Calculated properties

BLYP gives the point defect Ge_Si (next to 4 Al, 2 In and 3 Mg) in Al2InMgSi2 [Pmn21, orthorhombic] (substituted fraction x = 1/8) (remark: doubtful: it includes the strain energy of another functional's geometry) a substitution energy of -0.21 eV. MACE-MPA-0+D3(BJ) (machine-learned potential) gives SiGeC2 [P-4m2] a shear modulus (Hill average) of 131.7 GPa, a Young's modulus (Hill average) of 322.6 GPa, an energy of mixing from SiC and GeC in the F-43m structure of 17.40 meV/atom, a Poisson's ratio (Hill average) of 0.225, a longitudinal speed of sound in a polycrystal of 8.957 km/s and a transverse speed of sound in a polycrystal of 5.335 km/s. PET-OMat-S (machine-learned potential) predicts that TaWMo2Si8 [Cmm2] has a formation energy of -0.42 eV per atom. r²SCAN+rVV10 gives the (11-20) face of ZnSiN2 (zinc silicon nitride) [P3m1, trigonal] (film thickness 9.1 Å) an ionization potential of 5.23 eV. HSE06@PBE predicts that N substituting for O in ZrO2 [P42/nmc] (1 in 16) has a calculated widest gap near the Fermi level of 3.048 eV, a calculated gap between filled and empty levels of 1.623 eV, a net spin moment of the cell of 1 μB and a largest spin moment on one atom of 0.227 μB. Experiment gives undoped ZrO2 (tetragonal, P42/nmc) a band gap of 5.8 eV. PET-MAD-S 1.6 (machine-learned potential) gives the (001) face of Ge2MnNi2 [Cmcm, orthorhombic] (film thickness 4.8 Å) (remark: doubtful) a surface energy of 0.86 J/m². r²SCAN gives Li3GaAlInO6 [Cm] (remark: doubtful: it includes the strain energy of another functional's geometry) an energy of mixing from Li3GaAl2O6 and Li3GaIn2O6 in the C2/m structure of 23.32 meV/atom. GGA-PBEsol gives Co3S2Sn2 [R-3m, rhombohedral] a volume of 15.0 Å³ per atom. Measurements on it find a volume of 15.54 Å³/atom (diffraction). LDA predicts that the point defect Al_Ge in a sheet of GeSe (germanium(II) selenide) (+0.75% in-plane biaxial strain, 1 in 16 substituted) has a work function of 4.71 eV. SCAN predicts that the (110) face of NbC (columbium carbide) [F-43m, cubic] (film thickness 10.2 Å) has a work function of 3.94 eV. Experiment gives NbC (Fm-3m) a work function of 4.02 eV (298 K). GGA-PBEsol predicts that the point defect Ta_W in ordered W0.5Mo0.5O3 [P4mm, tetragonal] (substituted fraction x = 1/4) (remark: doubtful) has a net spin moment of the cell of 0.324 μB and a largest spin moment on one atom of 0.022 μB. PBE+D3(BJ) predicts that the (11-20) face of ordered GaTe0.5Se0.5 [R-3m, rhombohedral] (film thickness 4.0 Å) has a work function of 4.87 eV. HSE predicts that a neutral Ga-on-Se antisite in a sheet of GaSe (32-atom cell) (remark: doubtful) has an electron affinity of 4.21 eV. GGA-PBEsol gives the neutral point defect Vac_Sn (site 1 of 2) in ordered Sn0.2Si0.8 [Cm, monoclinic] (30-atom cell, Si-rich growth conditions) (remark: doubtful) a formation energy of 2.63 eV. GGA-PBE gives Ru2GaP [P21] a volume of 14.0 Å³ per atom. PBE+D3(BJ) predicts that a two-dimensional (2D) nanosheet of Bi2S3Sb2Te3 [Cm, monoclinic] (1L) has a formation energy of -0.19 eV per atom. GGA-PBE predicts that the (11-20) face of Al2As3In [P3m1, trigonal] (film thickness 6.2 Å) has an electron affinity of 4.75 eV. RPBE predicts that the (100) face of IrPdSi2 [Pmn21, orthorhombic] (film thickness 8.7 Å) has a work function of 4.65 eV. PBE+D3(BJ) predicts that a neutral Sn-on-Cu antisite in NiAs-type SnCu [P63/mmc] (32-atom cell) (remark: doubtful) has a density of states within about 0.4 eV of the Fermi level of 0.326 states/eV per atom. GGA-PBE gives LaCuOTe (lanthanum copper oxytelluride) [P4/nmm, tetragonal] a lattice constant a of 4.189 Å and a lattice constant c of 9.428 Å. When LaCuOTe (P4/nmm) is measured, a = 4.181, c = 9.344 Å. PBE+U gives GeO4Ti [Cmmm, orthorhombic] a calculated band gap of 1.55 eV. LDA predicts that the neutral point defect Vac_Al in AlN4Sc2Y [R3m, rhombohedral] (32-atom supercell, elemental reference states) has a formation energy of 8.24 eV. SCAN predicts that antifluorite dilithium selenide has a formation energy of -1.42 eV per atom. Experimentally, it has a formation enthalpy of -417 kJ/mol, or -1.44 eV/atom (CaF2 structure (C1), 298 K). PET-OMat-S (machine-learned potential) predicts that CoZn [P63/mmc, hexagonal] (remark: without LO-TO splitting) has a highest zone-center phonon frequency of 267 cm⁻¹.